| Crystal | Space group | Case | Theory | Remark | Result | experimental value |
|---|---|---|---|---|---|---|
| L12 LaPb3 | Pm-3m | (001) in-plane biaxial strain of +2% | r2SCAN meta-GGA | - | density of states N(E) averaged over approximately EF ± 0.2 eV 0.624 states/eV per atom; average in-plane stress (tensile positive) 0.941 GPa | - |
| Pd-Au-Ag compound PdAuAg6 | P4/mmm | - | rVV10 | - | density of states N(E) averaged over approximately EF ± 0.2 eV 0.232 states/eV per atom | - |
| calcium thallium silicide (CaTl2Si2) | P4mm | (110) in-plane biaxial strain of +0.5% | revPBE+D3(BJ) | - | energy relative to the unstrained structure 0.308 meV per atom; average in-plane stress (tensile positive) 0.332 GPa | - |
| Fe-Cu-Pt compound Fe5Cu4Pt | P4/mmm | - | PET-OMat-S (machine-learned potential) | without LO-TO splitting | top zone-centre optical mode 259 cm⁻¹ | - |
| BaSrHf2O6 | P4/mmm | +1.2% uniaxial strain along [001] | PET-OMAD-S (machine-learned potential) | - | volume per atom 14.1 A^3/atom | - |
| Hf2S2SeTe | Cm | [010]–[100] shear strain: +1.5% | r2SCAN+D3(BJ) | doubtful: the cells may differ in a second way, such as a distortion that only some of them made, so their differences needn't come from the stated change | density of states N(E) averaged over approximately EF ± 0.4 eV 0.135 states/eV per atom; energy relative to the unstrained structure -0.201 meV per atom; shearing stress (τ) 0.171 GPa | - |
| magnesium zinc selenide (Mg3ZnSe4) | P3m1 | - | GGA-PBEsol | - | mh* (harmonic average over directions) 0.427 m_0 | - |
| TiAlN2 | P4/mmm | - | MACE-MPA-0 (machine-learned potential) | - | B0 236 GPa | - |
| HgSeTeZn | R3m | (10-10) in-plane biaxial strain of -1% | GGA-PBEsol | - | energy relative to the unstrained structure 1.454 meV per atom; average in-plane stress (tensile positive) -0.804 GPa | - |
| ZrSnSe4 | - | sheet | r2SCAN meta-GGA | - | E_vac − EF 6.12 eV | - |
| ReS3TeW | P3m1 | - | GGA-PBEsol | doubtful: it includes the strain energy of another functional's geometry | E_f -0.37 eV atom⁻¹ | - |
| SbSe4V | P-6m2 | (11-20) in-plane biaxial strain of +1% | DFT-LDA | - | density of states N(E) averaged over approximately EF ± 0.2 eV 0.447 states/eV per atom; spin polarisation near the Fermi level -25.87 %; max. atomic spin moment ms 1.147 μ_B | - |
| CCrNTi | R3m | fixed VTiCN cell | GGA-PBE | - | net magnetization 0.42 μB per atom | - |
| GeMg2O6Sn | Cc | - | DFT-LDA | - | conduction-band effective mass 0.35 m_0 | - |
| low quartz (O2Si) | - | 1.5 GPa | GGA-PBE | - | lowest optical phonon frequency at Γ (imaginary shown as negative) 123.4 cm⁻¹; average high-frequency dielectric constant 2.488; mean long-wavelength refractive index 1.577; ne − no 0.010 | O2Si (quartz (amethyst), P3121) at ambient pressure: size of the birefringence 0.009 (single crystal); O2Si (quartz, P3121) at ambient pressure: refractive index 1.55 (rounded); O2Si (α-quartz, P3121) at ambient pressure: electronic permittivity 2.4 |
| LiH | Fm-3m | - | GGA-PBEsol | without LO-TO splitting | top zone-centre optical mode 622 cm⁻¹ | highest zone-centre phonon 592.4 cm⁻¹ |
| gold nickel antimonide (AuNiSb2) | P-3m1 | - | DFT-LDA | - | density of states N(E) averaged over approximately EF ± 0.2 eV 0.442 states/eV per atom; mean carrier speed at the Fermi energy 6.703 10⁵ m/s | - |
| cesium rubidium iron fluoride (CsRb2Fe3F9) | P6_3/mmc | - | PBE+U | - | net magnetization 0.00 μB per atom | - |
| B4N3P | Amm2 | - | r2SCAN meta-GGA | - | calculated electronic band gap 1.20 eV | - |
| GaIn4PSb4 | Cm | - | GGA-PBEsol | - | volume per atom 31.3 A^3/atom | - |
| As2Ge2Te5 | P-3m1 | P-3m1-ordered, unlike-pair fraction 0% | rev-vdW-DF2 | - | calculated electronic band gap 0.00 eV | - |
| In3GaTe2Se2 | F222 | +1.5% biaxial strain in the (100) plane | GGA-PBE | - | energy relative to the unstrained structure 1.230 meV per atom; average in-plane stress (tensile positive) 0.579 GPa | - |
| Fe-Co-Ni compound Fe2CoNi | P4/mmm | - | GGA-PBEsol | - | density of states N(E) averaged over approximately EF ± 0.4 eV 1.079 states/eV per atom; spin polarisation near the Fermi level -68.49 %; max. atomic spin moment ms 2.720 μ_B | - |
| ScAl3O6 | Cm | - | r2SCAN meta-GGA | doubtful: it includes the strain energy of another functional's geometry | E_f -3.14 eV atom⁻¹ | - |
| Cd3STe2 | Cm | -2.4% biaxial strain in the (001) plane | GGA-PBE | doubtful: the gap is so narrow that the bands may be inverted | conduction-band effective mass 0.06 m_0 | - |
| CNTa2 | P4/nmm | (100) in-plane biaxial strain of +3% | GGA-PBE | - | volume per atom 11.5 A^3/atom | - |
| yttrium scandium indium nitride (YSc3InN5) | Cm | -1.5% biaxial strain in (010), no Poisson relaxation | GGA-PBEsol | - | calculated direct band gap 1.208 eV | - |
| AsILuRb | R3m | 4 GPa | r2SCAN meta-GGA | - | volume per atom 30.7 A^3/atom | - |
| α-GeS | - | - | rVV10 | - | calculated direct band gap 1.346 eV | smallest direct gap 1.6 eV (single crystal, room-temperature absorption) |
| hcp Ag | P63/mmc | - | GFN1-xTB (tight binding) | - | lowest optical phonon frequency at Γ (imaginary shown as negative) 66.62 cm⁻¹ | - |
| WMoN2 | P3m1 | P3m1 order with 6% unlike pairs | SCAN | doubtful: it includes the strain energy of another functional's geometry | E − E(P3m1 order, 12% unlike pairs) 3.317 meV per atom | - |
| 4H-SZn | - | (0001) in-plane biaxial strain of +3.6% | GGA-PBE | - | volume per atom 21.2 A^3/atom | unstrained SZn (4-layer polytype, P63mc): volume 19.81 Å³/atom (diffraction) |